With the RPA on formation and cohesion (on r2SCAN's orbitals), we obtain for CaMg2Bi2 (space group P-3m1) a formation energy by the RPA of -0.70 eV per atom and a cohesive energy by the RPA of 2.57 eV per atom.

Calculations on L12 Ni3In with the RPA on formation and cohesion (on r2SCAN's orbitals) (remark: from fcc In) yield a formation energy by the RPA of -0.085 eV per atom. As measured, Ni3In (P63/mmc) has a formation enthalpy of -47.1 kJ/mol (at 298 K).

With the RPA on formation and cohesion (on r2SCAN's orbitals), we obtain for Li2SnF6 (space group P-31m) (remark: from white Sn) a formation energy by the RPA of -2.94 eV per atom.

With the RPA on formation and cohesion (on r2SCAN's orbitals), we obtain for BeSiAsP (space group Cc) a formation energy by the RPA of -0.40 eV per atom and a cohesive energy by the RPA of 3.85 eV per atom.

With the RPA on formation and cohesion (on r2SCAN's orbitals), we obtain for Al5As3S3 (space group Pmm2) (remark: from grey As) a formation energy by the RPA of -0.94 eV per atom.

Calculations on LaRhGe (space group P21/c) with the RPA on formation and cohesion (on r2SCAN's orbitals) yield a formation energy by the RPA of -0.843 eV per atom.

With the RPA on formation and cohesion (on r2SCAN's orbitals), we obtain for Zr5Bi (space group R32) (remark: from hcp Zr) a formation energy by the RPA of -0.142 eV per atom.

With the RPA on formation and cohesion (on r2SCAN's orbitals), we obtain for LaMnSi (space group P4/nmm) (remark: from α-Mn) a formation energy by the RPA of -0.481 eV per atom.

Calculations on LaCuNb2O7 (space group I-4m2) with the RPA on formation and cohesion (on r2SCAN's orbitals) yield a formation energy by the RPA of -2.67 eV per atom.

Calculations on Sc3RhC4 (space group C2/m) with the RPA on formation and cohesion (on r2SCAN's orbitals) yield a formation energy by the RPA of -0.60 eV per atom and a cohesive energy by the RPA of 6.33 eV per atom.

With the RPA on formation and cohesion (on r2SCAN's orbitals), we obtain for Ca2Ir2Ge (space group Immm) a formation energy by the RPA of -0.53 eV per atom and a cohesive energy by the RPA of 4.83 eV per atom.

Calculations on Ag2HgSiTe4 (space group I-42m) with the RPA on formation and cohesion (on r2SCAN's orbitals) yield a formation energy by the RPA of -0.11 eV per atom and a cohesive energy by the RPA of 2.52 eV per atom.

Calculations on CaGeTe2 (space group R-3m) with the RPA on formation and cohesion (on r2SCAN's orbitals) yield a formation energy by the RPA of -0.83 eV per atom and a cohesive energy by the RPA of 3.29 eV per atom.

Calculations on CaLaPt (space group P4/mmm) with the RPA on formation and cohesion (on r2SCAN's orbitals) yield a formation energy by the RPA of -0.701 eV per atom.

With the RPA on formation and cohesion (on r2SCAN's orbitals), we obtain for NaIn8 (space group I4/mmm) (remark: from fcc In) a formation energy by the RPA of -0.05 eV per atom.

With the RPA on formation and cohesion (on r2SCAN's orbitals), we obtain for Zr8N5 (space group R-3m) (remark: from hcp Zr) a formation energy by the RPA of -1.45 eV per atom.

Calculations on RbTlO2 (space group R-3m) with the RPA on formation and cohesion (on r2SCAN's orbitals) yield a formation energy by the RPA of -1.17 eV per atom.

Calculations on chalcopyrite BeSiAs2 with the RPA on formation and cohesion (on r2SCAN's orbitals) (remark: from grey As) yield a formation energy by the RPA of -0.32 eV per atom.

With the RPA on formation and cohesion (on r2SCAN's orbitals), we obtain for CuNbO3 (space group C2/m) a formation energy by the RPA of -2.06 eV per atom and a cohesive energy by the RPA of 5.58 eV per atom.

With the RPA on formation and cohesion (on r2SCAN's orbitals), we obtain for Sr3AsP2 (space group P-62m) (remark: from grey As) a formation energy by the RPA of -1.21 eV per atom.

With the RPA on formation and cohesion (on r2SCAN's orbitals), we obtain for half-Heusler LiCaAs (space group F-43m) (remark: from grey As) a formation energy by the RPA of -1.07 eV per atom.

With the RPA on formation and cohesion (on r2SCAN's orbitals), we obtain for rock salt barium monoselenide (space group Fm-3m) a formation energy by the RPA of -2.38 eV per atom and a cohesive energy by the RPA of 4.46 eV per atom. When it is measured, the formation enthalpy is -378.7 kJ/mol, or -1.962 eV/atom (single crystal, 298.15 K, re-evaluated early data, solution calorimetry) and the cohesive energy is 186 kcal/mol, or 4.03 eV per atom (six-coordinate structure).

Calculations on CaGa2SnN4 (space group I-42m) with the RPA on formation and cohesion (on r2SCAN's orbitals) (remark: from white Sn) yield a formation energy by the RPA of -0.43 eV per atom.

Calculations on B1 barium monosulfide with the RPA on formation and cohesion (on r2SCAN's orbitals) yield a formation energy by the RPA of -2.43 eV per atom and a cohesive energy by the RPA of 4.70 eV per atom. In experiments on BaS (Fm-3m), the formation enthalpy is -2.384 eV/atom (298 K, tabulated standard enthalpy) and the cohesive energy is 214.6 kcal/mol (rock salt).

With the RPA on formation and cohesion (on r2SCAN's orbitals), we obtain for delafossite copper(I) gallium oxide a formation energy by the RPA of -1.57 eV per atom and a cohesive energy by the RPA of 4.30 eV per atom.

Calculations on KRuP (space group P4/nmm) with the RPA on formation and cohesion (on r2SCAN's orbitals) yield a formation energy by the RPA of -0.513 eV per atom.

With the RPA on formation and cohesion (on r2SCAN's orbitals), we obtain for Ti3CuO (space group Cmcm) (remark: from hcp Ti) a formation energy by the RPA of -1.19 eV per atom.

With the RPA on formation and cohesion (on r2SCAN's orbitals), we obtain for mohite (dicopper tin trisulfide) (remark: from white Sn) a formation energy by the RPA of -0.44 eV per atom. In the lab, Cu2SnS3 (Cc) shows a formation enthalpy of -263.8 kJ/mol, or -0.4557 eV/atom (powder, measured enthalpy of 2CuS + SnS reaction).

Calculations on B1 titanium(IV) carbide with the RPA on formation and cohesion (on r2SCAN's orbitals) (remark: from hcp Ti) yield a formation energy by the RPA of -0.91 eV per atom. As measured, it has a formation enthalpy of -0.9504 eV/atom (298 K).

With the RPA on formation and cohesion (on r2SCAN's orbitals), we obtain for Ni2HfSi (space group P63/mmc) a formation energy by the RPA of -0.67 eV per atom and a cohesive energy by the RPA of 5.50 eV per atom.

Calculations on NbCoAs (space group Pnma) with the RPA on formation and cohesion (on r2SCAN's orbitals) (remark: from ferromagnetic hcp Co) yield a formation energy by the RPA of -0.54 eV per atom.

With the RPA on formation and cohesion (on r2SCAN's orbitals), we obtain for MnCr2O4 (space group Fd-3m) (remark: from α-Mn, antiferromagnetic bcc Cr and O2 molecules) a formation energy by the RPA of -2.275 eV per atom.